Computed values

## Ag1 In3 Ni1 Rh1 (Amm2), -1% equibiaxial strain in (001)
DFT (PBEsol) results
cell volume per atom: 16.6 A^3/atom

## Cd1 Cl2 S1 Sb2 Se1 (Cm)
DFT (PBEsol) results
cell volume per atom: 25.7 A^3/atom

## HgAsSb (P3m1), +2% biaxial strain in the (0001) plane
SevenNet-0+D3(BJ) (machine-learned potential) results
cell volume per atom: 24.8 A^3/atom

## S4 Sn1 W1 (R3m)
r²SCAN+rVV10 results
cell volume per atom: 20.4 A^3/atom

## Fe2Pt3Ni2 (C2/m)
DFT (PBEsol) results
cell volume per atom: 12.9 A^3/atom

## Au8Pb2Sb (C2/m)
PET-MAD-S 1.6 (machine-learned potential) results
cell volume per atom: 21.4 A^3/atom

## Cs1 F1 Ge1 O3 Pb1 (P-6m2)
DFT (PBEsol) results
cell volume per atom: 20.8 A^3/atom

## 9R-BaRuO3 (R-3m), -2% biaxial strain in the (0001) plane
r2SCAN meta-GGA results
cell volume per atom: 13.4 A^3/atom
experiment: unstrained BaRuO3 (R-3m): volume 13.78 Å³/atom (diffraction)

## Y2Ni2CGe2 (C2/m)
r2SCAN meta-GGA results
cell volume per atom: 16.2 A^3/atom

## Ni2 Pd5 Sb1 (I4/mmm)
r2SCAN meta-GGA results
remark: doubtful
cell volume per atom: 14.6 A^3/atom

## anti-CdCl2-type cesium oxide (R-3m)
DFT-LDA results
cell volume per atom: 30.6 A^3/atom
experiment: volume 33.10 Å³/atom (diffraction)

## Mn1 Pd2 Pt1 (P4/mmm)
SevenNet-l3i5 (machine-learned potential) results
cell volume per atom: 15.2 A^3/atom

## Ga1 Ni2 V1 (P4/mmm)
DFT (PBEsol) results
cell volume per atom: 11.7 A^3/atom
experiment: Ga1 Ni2 V1 (Fm-3m): volume 12.23 Å³/atom (diffraction)

## Bi1 Cl6 Cs2 Li1 (Fm-3m)
vdW-DF-cx results
cell volume per atom: 29.5 A^3/atom

## Mo5 Ta1 Ti1 (Fmm2)
MACE-MPA-0 (machine-learned potential) results
cell volume per atom: 16.1 A^3/atom

## Pt3 S3 Se5 Sn1 (Pm), +1% equibiaxial strain in (001)
r²SCAN+D3(BJ) results
cell volume per atom: 21.7 A^3/atom